Simulation summary

Calculations on In$_{5}$Al$_{3}$N$_{8}$ in P3m1, No. 156 with HSE06@PBE yield a theoretical smallest direct gap of 1.527 eV.

Calculations on cubic CsPbBr$_{3}$ with HSE06@PBE (remark: doubtful: the k-mesh, or the interpolation on it, may be too coarse) yield a theoretical smallest direct gap of 2.379 eV.

With WC, we obtain for Sr2InTaO6 in C2/m a theoretical smallest direct gap of 3.720 eV. In the lab, Sr2InTaO6 (P21/c) shows a band gap of 3.84 eV (powder, diffuse reflectance).

With GW (G0W0@PBE), we obtain for Cu$_{2}$GaAlO$_{4}$ in P-3m1, No. 164 a theoretical smallest direct gap of 3.045 eV.

Calculations on ZnTe in P6$_{3}$mc, No. 186 with PBEsol yield a theoretical smallest direct gap of 1.048 eV. In the lab, ZnTe (F-43m) shows a band gap of 2.26 eV (bulk).

With HSE06, we obtain for InAlPSb in R3m, No. 160 (ε$_{biax}$ = +2% in the (0001) plane) a theoretical smallest direct gap of 0.532 eV.

With HSE06@PBE, we obtain for wurtzite AlN in P6$_{3}$mc, No. 186 (uniaxial strain ε = -0.8% along [11-20]) a theoretical smallest direct gap of 5.600 eV. In experiments on unstrained AlN (wurtzite, P63mc), the band gap is 6.2 eV (300 K, direct).

Calculations on YLuSe2F2 in No. 166 (-1.6% biaxial strain in the (0001) plane) with PBE yield a theoretical smallest direct gap of 2.502 eV.

Calculations on ScPb$_{2}$SbO$_{6}$ in P4/mmm, No. 123 (P = 4 GPa) with HSE06 yield a theoretical smallest direct gap of 3.375 eV.

Calculations on ZrGeSi$_{2}$O$_{8}$ in P3, No. 143 (P = 8 GPa) with PBE0@PBE yield a theoretical smallest direct gap of 7.414 eV.

With PBEsol, we obtain for a 2D form of ZrTiS$_{6}$ (ε$_{biax}$ = +4.5% in plane) a theoretical smallest direct gap of 0.697 eV.

Calculations on CaF$_{2}$ in P4$_{2}$/mnm, No. 136 with r2SCAN yield a theoretical smallest direct gap of 7.394 eV. Experiment gives CaF2 (Fm-3m) a smallest direct gap of 12.1 eV (far-UV reflectance).